CdO₄S [Cmcm] by r2SCAN+rVV10 -> volume 12.8 Å³ per atom [experiment: CdO4S (Pmn21): volume = 12.12 Å³/atom (diffraction)]
RbAlGe$_3$O$_8$ [P$\bar{1}$] by r2SCAN+rVV10 -> volume 12.6 Å³ per atom
Cs$_2$PbSn [C2] by r2SCAN+rVV10 -> volume 46.5 Å³ per atom
(C$_3$H$_7$ON)(CH$_4$ON$_2$)$_3$ [P$\bar{1}$] by r2SCAN+rVV10 -> volume 8.8 Å³ per atom [experiment: volume = 9.58 Å³/atom (150 K, diffraction)]
TaBeB [Pnma] by r2SCAN -> volume 10.1 Å³ per atom
Cl₆K₂Ru [I4/mmm] by r2SCAN+rVV10 -> volume 24.9 Å³ per atom
γ-MgH$_2$ by HSE06 -> volume 9.9 Å³ per atom [experiment: MgH2 (P42/mnm): volume = 10.27 Å³/atom (diffraction)]
MgMn$_4$Te$_5$ [I$\bar{4}$] by r2SCAN+rVV10 -> volume 31.4 Å³ per atom
Ag$_2$AlCrO$_4$ [P$\bar{3}$m1] by r2SCAN+U -> volume 11.5 Å³ per atom
La$_3$Al [Fm$\bar{3}$m] by PBE -> volume 30.9 Å³ per atom
KGeBr3 [P213] by r2SCAN+rVV10 -> volume 36.2 Å³ per atom
SrPd$_2$ZnGa [I4mm] by r2SCAN -> volume 19.9 Å³ per atom